Computed values

crystal & symmetry & system & method & remark & result & expt. \\
\hline
MoSn₃S₄Te₄ & Cm & Mo_Sn⁰ (3-fold site), 24-atom cell & PBEsol & - & density of states within about 0.4 eV of the Fermi level 0.491 states/eV per atom & - \\
Sr₂Ni₂As₂N & C2/m & Ge_As, 1 in 8 & mBEEF & - & density of states within about 0.4 eV of the Fermi level 0.551 states/eV per atom & - \\
CaCu₄P₂ (001) & P4₂/mnm & 9.4 Å film & HSE06 & doubtful: this k-mesh is coarse for a metal & work function 4.3 eV & - \\
MoCuAl₄ (101) & P4/mmm & 13.5 Å film & vdW-DF3-opt1 & doubtful: it includes the strain energy of another functional's geometry & surface energy 1.1 J/m2 & - \\
ZrSiO4 & I41/amd & Au substituting for Zr, 1 in 6 & HSE06 & - & theoretical widest gap near the Fermi level 3.684 eV & undoped ZrSiO4 (body-centred tetragonal, I41/amd): band gap = 6.5 eV (approximate) \\
SrMgZn & - & film, in (001) orientation,, about 8 Å thick (on the ordered crystal's own axes), with Ba for the outermost Sr & LDA+U & - & work function 2.2 eV & - \\
ZrAgZn2 & Cmcm & - & HSE06 & - & volume 17 Å³/atom & - \\
Ca₂Au₂PSb & P3m1 & V_Ca⁰ (site 2 of 2), 24-atom cell & r²SCAN+SOC & doubtful & density of states within about 0.4 eV of the Fermi level 0.272 states/eV per atom & - \\
LaIrSn (101̄0) & P6̄2m & 19.3 Å film & optB86b-vdW & - & work function 3.1 eV & - \\
PbMn₂I₆ & C2/m & - & MS0 & - & largest spin moment on one atom 4.523 μB & - \\
ZrPd3 & I4/mmm & - & HSE06 & doubtful: it includes the strain energy of another functional's geometry & formation energy -0.9 eV/atom & ZrPd3 (P63/mmc): formation enthalpy = -0.8747 eV/atom (powder, direct synthesis calorimetry) \\
CaScAu₄Al₂ & R3̄m & - & vdW-DF-cx & - & density of states within about 0.4 eV of the Fermi level 0.408 states/eV per atom & - \\
Nb₃Cr & Fm3̄m & - & HISS & - & theoretical band gap 0.0 eV & - \\
Cs2SnCl4Br2 & I4/mmm & (100) surface, 7.5 Å film & HSE06 & - & surface energy 0.1 J/m2 & - \\
Cu₆InSn & P6̄m2 & - & PBEsol & - & volume 14 Å³/atom & - \\
Cd₄HgSeTe₄ & Cm & - & PBEsol & doubtful: it relaxed to a cell whose proportions differ from the given one's by over 8% & formation energy -0.4 eV/atom & - \\
ScPoBr & Pmmn & two-dimensional (2D) nanosheet, 2 layers & r²SCAN+D3(BJ) & - & theoretical band gap 0.4 eV & - \\
SrCaPt & F-43m & neutral Pt vacancy, 48-atom cell, from the pure elements & r2SCAN & - & formation energy 2.6 eV & - \\
W₂Co₃Ni₃ & R32 & - & LAK & doubtful: it includes the strain energy of another functional's geometry & formation energy 0.3 eV/atom & - \\
VMoO₅ & P4/n & Na_Mo, 1 in 4 & PBEsol & - & lattice constant a 6.775 Å; lattice constant c 4.026 Å; mean distance from the doped site to its 4 nearest neighbours 2.172 Å; change in volume per atom -3.724 % & - \\
ScIrGa₂ & Cmcm & - & PET-MAD-S 1.6 (machine-learned potential) & - & bulk modulus 120 GPa & - \\
LaAuAgGe₂ (100) & I4̄m2 & 8.7 Å film & HISS & doubtful: it includes the strain energy of another functional's geometry & surface energy 1.2 J/m2 & - \\
MgNi₃ (0001) & P6₃/mmc & 4.1 Å film & LDA & - & work function 4.4 eV & - \\
MnFe5Ni & I4mm & - & SOGGA & doubtful & density of states within about 0.4 eV of the Fermi level 1.116 states/eV per atom; spin polarisation near the Fermi level -1.53 %; largest spin moment on one atom 2.359 μB & - \\
full-Heusler Co₂MnGa & - & Cr_Mn, 1 in 8 & PBEsol+DMFT & - & largest lasting moment of a d shell in the paramagnet 3.261 μB; largest instantaneous moment of a d shell 3.478 μB & - \\
Y2V2O7 & Fd-3m & Zn substituting for V, 1 in 8 & r²SCAN+D3(BJ) & - & density of states within about 0.4 eV of the Fermi level 0.192 states/eV per atom; spin polarisation near the Fermi level 99.88 %; net spin moment of the cell 5 μB; largest spin moment on one atom 0.811 μB & - \\
InAlAsSb & R3m & (11-20) surface, 6.5 Å film & HISS & - & electron affinity 4.6 eV & - \\
Mo₃Si₄Ge₂ & C2 & - & HSE03 & - & median energy of the optical transitions 3.256 eV & - \\
TiMnCu4In2 & P4/mmm & Hf substituting for Ti, 1 in 4 & MACE-MPA-0 (machine-learned potential) & - & substitution energy -0.1 eV & - \\
Pt₃Au & Cmmm & Zn_Au, 1 in 8 & PBEsol & - & substitution energy -1.7 eV & - \\
NbCr₂Se₅S & Cm & - & rev-vdW-DF2 & - & formation energy -0.6 eV/atom & - \\
Hf₂TiS₆ & - & two-dimensional (2D) nanosheet & HSE06 & - & electron affinity 5.2 eV & - \\